Within DFT (PBEsol), YScAlN3 (C2/c) is found to have a density of 4.892 g/cm³, a mean distance to the nearest neighbour of 2.138 Å, a lattice constant a of 5.535 Å, a lattice constant b of 9.562 Å, a lattice constant c of 5.545 Å and a β of the conventional cell of 110.2 °. Within SevenNet-0 (machine-learned potential), Sr2ZrRuO6 (I4/m) (under uniaxial strain of +3.6% in the [100] direction) is found to have a volume of 13.6 Å³ per atom. SrAl2HfO6 (Imm2) was studied in DFT (LDA) (remark: doubtful), where its hole mass (harmonic mean over directions) equals 1.191 m_e. tetragonal BaFe2As2 (under uniaxial strain of +0.8% in the [001] direction) was studied in DFT (PBE), where its density of states within about 0.2 eV of the Fermi level equals 0.721 states/eV per atom, its energy relative to the unstrained cell equals 0.241 meV/atom and its uniaxial stress, positive in tension equals 0.415 GPa. ScIn3N4 (Pm-3m) (ε_biax = -4.5% in the (001) plane) was studied in DFT (PBEsol), where its volume equals 11.7 Å³ per atom. Fe3CoNi2 (C2/m) was studied in DFT (PBE), where its density of states within about 0.2 eV of the Fermi level equals 0.880 states/eV per atom, its spin polarisation near the Fermi level equals -59.89 % and its largest spin moment on one atom equals 2.631 μB. wurtzite InP (P63mc) was studied in r2SCAN+D4, where its volume equals 25.5 Å³ per atom. Experiment gives InP (F-43m) a volume of 25.03 Å³/atom (diffraction). Within DFT (PBEsol), Si2CGe (P-4m2) is found to have a density of states within about 0.2 eV of the Fermi level of 0.122 states/eV per atom.